{"compound": "GaAlO3", "space_group": "R3c", "method": "SevenNet-0 (machine-learned potential)", "ΔH_f [eV atom⁻¹]": -2.45}
{"compound": "Zr3SrO6", "space_group": "R32, #155", "method": "MACE-MPA-0 (machine-learned potential)", "ΔH_f [eV atom⁻¹]": -3.08}
{"compound": "SnTiSe4", "space_group": "P-3m1", "system": "on the lattice of SnGeSe4", "method": "DFT-LDA", "calculated band-gap energy [eV]": 0.00}
{"compound": "VSnS3Se", "space_group": "P3m1", "method": "PW91", "density of states within about 0.2 eV of the Fermi energy [states/eV per atom]": 0.444, "spin polarization near the Fermi level [%]": 71.29, "largest on-site spin moment [μB]": 1.154}
{"compound": "W3GeSi5", "space_group": "Cm, #8", "method": "PET-OMAD-S (machine-learned potential)", "ΔH_f [eV atom⁻¹]": -0.36}
{"compound": "Ni3Y2Ge3Si2", "space_group": "Ibam, #72", "method": "DFT (PBE)", "magnetization M [μB/atom]": 0.00}
{"compound": "zinc-blende AlAs", "measured": "a = 5.662 Å (cubic), density 3.76 g/cm³ (cubic, 300 K)", "method": "DFT (PBEsol)", "a [Å]": 5.681, "density [g/cm3]": 3.691, "mean nearest-neighbor separation [Å]": 2.460, "smallest first-neighbour distance of aluminum [Å]": 2.460, "largest Al–ligand distance in the first coordination shell [Å]": 2.460}
{"compound": "B2 MgAg", "space_group": "Pm-3m", "measured": "volume 17.64 Å³/atom (diffraction)", "method": "SevenNet-l3i5 (machine-learned potential)", "volume per atom [A^3/atom]": 18.6}
{"compound": "AlPtMo3Nb3", "space_group": "Pmm2, #25", "system": "-1% uniaxial strain along [100]", "method": "DFT (PBEsol)", "volume per atom [A^3/atom]": 15.8}
{"compound": "NbTa2ZrN4", "space_group": "Cmmm, #65", "system": "at 1.5 GPa", "method": "DFT (PBE)", "density of states within about 0.2 eV of the Fermi energy [states/eV per atom]": 0.387}
{"compound": "AlIn5N6", "space_group": "P31m, #157", "method": "GFN1-xTB (tight binding)", "incompressibility [GPa]": 79}
{"compound": "Na3AgO", "space_group": "Pm-3m", "method": "DFT (PBEsol)", "volume per atom [A^3/atom]": 19.5}
{"compound": "MnS", "space_group": "Cmc21", "measured": "MnS (alabandite, Fm-3m): density 4.05 g/cm³ (given as specific gravity, natural mineral)", "method": "DFT (PBE)", "a [Å]": 3.901, "b-axis lattice constant [Å]": 6.631, "unit-cell parameter c [Å]": 6.402, "density [g/cm3]": 3.489, "mean nearest-neighbor separation [Å]": 2.368}
{"compound": "SrAs2O6", "space_group": "P-31m, #162", "system": "at 8 GPa", "measured": "SrAs2O6 (PbSb2O6 type, P-31m) at ambient pressure: a = 4.85, c = 5.41 Å", "method": "DFT-LDA", "a [Å]": 4.815, "unit-cell parameter c [Å]": 5.173, "density [g/cm3]": 5.332, "mean nearest-neighbor separation [Å]": 1.889, "smallest first-neighbour distance of strontium [Å]": 2.407, "largest Sr–ligand distance in the first coordination shell [Å]": 2.407}
{"compound": "Ni2Co4Ru", "space_group": "Cm, #8", "system": "+1.6% biaxial strain in the (010) plane, other dimensions held", "method": "DFT (PBEsol)", "mean nearest-neighbor separation [Å]": 2.458, "smallest first-neighbour distance of ruthenium [Å]": 2.483, "largest Ru–ligand distance in the first coordination shell [Å]": 2.588}
{"compound": "Nb2SrCaO6", "space_group": "P4/mmm, #123", "method": "DFT (PBEsol)", "density [g/cm3]": 5.316, "mean nearest-neighbor separation [Å]": 2.164, "a [Å]": 5.658, "unit-cell parameter c [Å]": 3.996, "mean distance d_avg of the 6 nearest atoms from the Nb site [Å]": 2.000}
{"compound": "In3As2Sb", "space_group": "Imm2, #44", "method": "PET-OMAD-S (machine-learned potential)", "Θ_D (elastic) [K]": 214.1}
{"compound": "NbTaTi2B8", "space_group": "Pmmm, #47", "system": "-1.5% biaxial strain in the (100) plane", "method": "DFT (PBEsol)", "largest Nb–ligand distance in the first coordination shell [Å]": 2.414, "(100) out-of-plane strain [%]": 0.595}
{"compound": "Se", "space_group": "P3121, #152", "measured": "Se (hexagonal, P3121): bulk modulus 7.9 GPa (piston displacement)", "method": "PBE+D3", "incompressibility [GPa]": 20}
{"compound": "Ti2HfSe6", "system": "two-dimensional crystal, on the lattice of HfZr2Se6", "method": "HSE06 hybrid DFT", "calculated min. direct gap [eV]": 1.200}
{"compound": "δ′-Al3Li", "space_group": "Pm-3m, #221", "measured": "a = 4.01 Å (δ' (L12))", "method": "DFT (PBEsol)", "density [g/cm3]": 2.284, "mean nearest-neighbor separation [Å]": 2.827, "a [Å]": 3.998, "mean distance d_avg of the 12 nearest atoms from the Al site [Å]": 2.827}
{"compound": "Hg6SeTe5", "space_group": "Cmmm, #65", "method": "r2SCAN meta-GGA", "calculated band-gap energy [eV]": 0.00}
{"compound": "NiFeB2", "space_group": "Amm2, #38", "system": "-1.5% biaxial strain in the (001) plane", "method": "MACE-MPA-0 (machine-learned potential)", "total energy per atom referenced to zero strain [meV per atom]": 4.384, "mean in-plane stress σ_∥ (positive = tensile) [GPa]": -6.141}
{"compound": "La4TeS3O4", "space_group": "Cm, #8", "system": "+1% biaxial strain in the (100) plane, other dimensions held", "method": "DFT (PBE)", "total energy per atom referenced to zero strain [meV per atom]": 1.920, "mean in-plane stress σ_∥ (positive = tensile) [GPa]": 1.619}
{"compound": "VNbO4", "space_group": "Pmn21, #31", "method": "DFT (PBEsol)", "largest Nb–ligand distance in the first coordination shell [Å]": 2.160}
{"compound": "Zn2BiBr", "space_group": "R3m", "method": "PBE+D3(BJ)", "density [g/cm3]": 5.724, "mean nearest-neighbor separation [Å]": 2.677, "a [Å]": 4.541, "unit-cell parameter c [Å]": 20.45, "mean distance d_avg of the 4 nearest atoms from the Bi site [Å]": 2.633}
{"compound": "Al2Ga3P2Sb3", "space_group": "Imm2, #44", "method": "PBE+D3", "remark": "without LO-TO splitting", "highest-frequency Γ mode without LO–TO splitting [cm-1]": 417}
{"compound": "FeNi3", "space_group": "C2/m, #12", "measured": "FeNi3 (Cu3Au type, Pm-3m): saturation moment per atom 1.2 μB (0 K, ordered state)", "method": "LAK", "magnetization M [μB/atom]": 1.29}
{"compound": "rock-salt GeC", "method": "DFT (PBEsol)", "elastic constant C44 [GPa]": 134.4, "Poisson's ratio from the Hill-averaged bulk and shear moduli": 0.250, "aggregate compressional wave velocity V_P [km/s]": 6.968, "polycrystalline transverse sound velocity [km/s]": 4.022, "Θ_D (elastic) [K]": 612.6}
{"compound": "SnRuSr2O6", "space_group": "I4/m, #87", "method": "DFT (PBE)", "volume per atom [A^3/atom]": 13.3}
{"compound": "TiO2", "space_group": "P3221, #154", "system": "on the lattice of GeO2", "measured": "unstrained TiO2 (anatase, I41/amd): band gap 3.2 eV (bulk value)", "method": "DFT (PBE)", "remark": "doubtful", "calculated band-gap energy [eV]": 3.51}
{"compound": "VCaSrO4", "space_group": "I4mm, #107", "system": "+1.5% shear strain between [110] and [001]", "method": "DFT-LDA", "mean nearest-neighbor separation [Å]": 2.018, "smallest first-neighbour distance of strontium [Å]": 2.340, "largest Sr–ligand distance in the first coordination shell [Å]": 2.631}